rocksalt germanium monosulfide / revPBE / cell volume per atom: 20.4 Å³ per atom; vs observed: GeS (Pnma): volume = 20.48 Å³/atom (diffraction)
BN (P-6m2) / rev-vdW-DF2 / cell volume per atom: 8.8 Å³ per atom; vs observed: BN (F-43m): volume = 5.91 Å³/atom (diffraction)
tetragonal CsLiCdF4 (P4/mmm) / DFT (PBE) / cell volume per atom: 21.0 Å³ per atom
SbGa4PAs4 (Cm) / SevenNet-l3i5+D3(BJ) (machine-learned potential) / cell volume per atom: 23.7 Å³ per atom
tetragonal Li6SiWTe8 (P-42m), +0.8% (001) biaxial strain / PET-MAD-S 1.6 (machine-learned potential) / cell volume per atom: 36.5 Å³ per atom
hexagonal CdSnS2 (P-6m2) / rev-vdW-DF2 / cell volume per atom: 30.9 Å³ per atom
trigonal LaIn2N3 (P-3m1), ordering with P3m1 symmetry, 17% of pairs unlike / DFT (PBEsol) / cell volume per atom: 14.3 Å³ per atom
BiPO4 (I41/amd) / DFT (PBE) / cell volume per atom: 13.5 Å³ per atom; vs observed: BiPO4 (P21/m): volume = 13.44 Å³/atom (diffraction)